Calculated properties

lacunar spinel Mo4GaSe8 by r²SCAN -> enthalpy of formation -0.7 eV per atom
TiVO5P in C2/c by r²SCAN -> volume per atom 11 Å³/atom
WBr2Cl4 in P-1 by HSEsol -> calculated E_g^dir 2.06 eV, crystallographic density D_x 3.93 g cm⁻³, decomposition energy (negative if stable) 2 meV atom⁻¹
Ac2O2S in I4/mmm by r²SCAN -> net magnetization 0.0 Bohr magnetons per atom
HfLuSbO6 in P-31c by r²SCANh -> volume per atom 12 Å³/atom
Cu4SnP10 in R3m by HSE -> calculated E_g^dir 1.49 eV
FeBaO3 in I4/mmm by r²SCAN -> volume per atom 12 Å³/atom [experiment: FeBaO3 (R3m): volume = 13.08 Å³/atom (293 K, diffraction)]
Lu2ZrS4 in P2/m by r²SCAN -> crystallographic density D_x 6.40 g cm⁻³, decomposition energy (negative if stable) 88 meV atom⁻¹, cohesive energy (E_coh) 5.84 eV per atom, density of states at the Fermi level 0.31 per eV per atom